Computed values

Task: estimate the MACE-MPA-0 (machine-learned potential) result for orthorhombic HfTiSr₂O₆ [Amm2, #38].
Answer: mean atomic volume 13 A^3/atom

When SnAg3 (Pmmn) is measured, the volume is 18.49 Å³/atom (diffraction).
Q: What does DFT (PBEsol) give for orthorhombic SnAg₃?
A: The mean atomic volume is 18 A^3/atom.

Task: estimate the DFT (PBEsol) result for trigonal Ti₃SiGe₄ [P3m1, #156].
Answer: mean atomic volume 24 A^3/atom

As measured, unstrained CsPbBr3 (Pm-3m) has a volume of 40.45 Å³/atom (diffraction).
Task: estimate the LAK result for cubic CsPbBr3 [Pm-3m] (-3% uniaxial strain along [110]).
Answer: mean atomic volume 43 A^3/atom

Task: estimate the PET-OMat-S+D3(BJ) (machine-learned potential) result for orthorhombic ZnMnCdS₃ [Imm2, #44] (-1.5% equibiaxial strain in (001)).
Answer: mean atomic volume 22 A^3/atom

Experimentally, In (I4/mmm) has a volume of 26.02 Å³/atom (diffraction).
Task: estimate the SevenNet-0 (machine-learned potential) result for In [Im-3m].
Answer: mean atomic volume 28 A^3/atom

Task: estimate the DFT (PBEsol) result for tetragonal NbTaO₅ [I4mm, #107].
Answer: mean atomic volume 19 A^3/atom

Q: What does PBE+U give for trigonal CrAgCs₂F₆ [P-3m1, #164]?
A: The mean atomic volume is 22 A^3/atom.

Q: What does DFT (PBEsol) give for trigonal Cu₂SSe [P3m1, #156] (pressure: 20 GPa)?
A: The mean atomic volume is 15 A^3/atom.

Experiment gives unstrained LiO (P63/mmc) a volume of 8.47 Å³/atom (diffraction).
Task: estimate the DFT (PBEsol) result for hexagonal LiO (-1.5% equibiaxial strain in (0001)).
Answer: mean atomic volume 8 A^3/atom

In the lab, V2O5 (Pmmn) shows a volume of 12.91 Å³/atom (diffraction).
Task: estimate the CHGNet 0.3.0+D3(BJ) (machine-learned potential) result for V2O5 [Cmcm].
Answer: mean atomic volume 14 A^3/atom

Q: What does GFN1-xTB (tight binding) give for InGaP2 [Pmn21] (+1% uniaxial strain along [100])?
A: The mean atomic volume is 24 A^3/atom.